First-principles data

tetragonal LuZr$_3$ (No. 123) by DFT-PBEsol (remark: without LO-TO splitting) → maximum zone-center phonon frequency (no LO-TO splitting) 175 cm⁻¹
tetragonal AlMgNi$_2$ (No. 123), +0.75% strain applied along the [110] axis by HSE12s (remark: without LO-TO splitting) → maximum zone-center phonon frequency (no LO-TO splitting) 322 cm⁻¹
monoclinic AlAs$_3$Ga$_4$N$_2$ (No. 5), at 16 GPa by PET-OMAD-S (machine-learned potential) (remark: without LO-TO splitting) → maximum zone-center phonon frequency (no LO-TO splitting) 720 cm⁻¹
orthorhombic CuPtZr$_4$ (No. 65) by MACE-MPA-0 (machine-learned potential) (remark: without LO-TO splitting) → maximum zone-center phonon frequency (no LO-TO splitting) 207 cm⁻¹
L10 AuCu, -1% strain applied along the [110] axis by rVV10+SOC (remark: without LO-TO splitting) → maximum zone-center phonon frequency (no LO-TO splitting) 186 cm⁻¹
Ti3Au (P4/mmm) by HSE12s (remark: without LO-TO splitting) → maximum zone-center phonon frequency (no LO-TO splitting) 269 cm⁻¹
monoclinic Al$_2$AsIn$_4$PSb$_4$ (No. 5), at 2 GPa by SevenNet-l3i5 (machine-learned potential) (remark: without LO-TO splitting) → maximum zone-center phonon frequency (no LO-TO splitting) 367 cm⁻¹
WAg2Ni (P4/mmm) by DFT-PBEsol (remark: without LO-TO splitting) → maximum zone-center phonon frequency (no LO-TO splitting) 251 cm⁻¹
BaIn2PbCl6 (R3) by DFT-HSE06 (remark: without LO-TO splitting) → maximum zone-center phonon frequency (no LO-TO splitting) 221 cm⁻¹
orthorhombic Al$_3$InN$_3$P (No. 38) by DFT-HSE06 (remark: without LO-TO splitting) → maximum zone-center phonon frequency (no LO-TO splitting) 584 cm⁻¹
tetragonal ordered In$_{0.75}$Ga$_{0.25}$As (No. 115), +1.5% equibiaxial strain in (110) by DFT-r2SCAN (remark: without LO-TO splitting) → maximum zone-center phonon frequency (no LO-TO splitting) 243 cm⁻¹
monoclinic ordered CaTe$_{0.6}$S$_{0.2}$Se$_{0.2}$ (No. 8), using the Sr$_5$Te$_3$SSe cell parameters by DFT-r2SCAN (remark: without LO-TO splitting) → maximum zone-center phonon frequency (no LO-TO splitting) 202 cm⁻¹
Al3BN4 (P-43m), -0.5% biaxial strain in the (110) plane by r2SCAN+D4 (remark: without LO-TO splitting) → maximum zone-center phonon frequency (no LO-TO splitting) 798 cm⁻¹
tetragonal Hf$_2$InLi (No. 123) by DFT-PBEsol (remark: without LO-TO splitting) → maximum zone-center phonon frequency (no LO-TO splitting) 446 cm⁻¹
SrMgSn2Al (I-4m2) by DFT-PBEsol (remark: without LO-TO splitting) → maximum zone-center phonon frequency (no LO-TO splitting) 241 cm⁻¹
tetragonal AsLaRu$_2$Si (No. 107) by DFT-r2SCAN (remark: without LO-TO splitting) → maximum zone-center phonon frequency (no LO-TO splitting) 373 cm⁻¹
CaTi2O4-type Al$_2$MgO$_4$ by DFT-r2SCAN (remark: without LO-TO splitting) → maximum zone-center phonon frequency (no LO-TO splitting) 807 cm⁻¹; vs experiment: Al2MgO4 (cubic spinel, Fd-3m): highest zone-centre phonon 782 cm⁻¹ (single crystal, Raman spectroscopy)
Cd3Zn2STe4 (Cm), -2.4% biaxial strain in the (010) plane by DFT-HSE06 (remark: without LO-TO splitting) → maximum zone-center phonon frequency (no LO-TO splitting) 296 cm⁻¹
rhombohedral ordered PbCdS$_{1.5}$Se$_{0.5}$ (No. 166), under +2.4% shear between [1-100] and [0001] by DFT-r2SCAN (remark: without LO-TO splitting) → maximum zone-center phonon frequency (no LO-TO splitting) 252 cm⁻¹
rhombohedral AlLaNiPt (No. 160) by PET-OMat-S (machine-learned potential) (remark: without LO-TO splitting) → maximum zone-center phonon frequency (no LO-TO splitting) 321 cm⁻¹
tetragonal CdGe$_4$Te$_5$ (No. 139) by PET-OMat-S (machine-learned potential) (remark: without LO-TO splitting) → maximum zone-center phonon frequency (no LO-TO splitting) 128 cm⁻¹
tetragonal FeGe$_3$La (No. 107) by DFT-r2SCAN (remark: without LO-TO splitting) → maximum zone-center phonon frequency (no LO-TO splitting) 306 cm⁻¹
orthorhombic AsIrS (No. 29) by DFT-PBEsol (remark: without LO-TO splitting) → maximum zone-center phonon frequency (no LO-TO splitting) 396 cm⁻¹
tetragonal BCo$_2$LaSn$_2$ (No. 123), using the LaCo$_2$Ga$_2$B cell parameters by DFT-r2SCAN (remark: without LO-TO splitting) → maximum zone-center phonon frequency (no LO-TO splitting) 508 cm⁻¹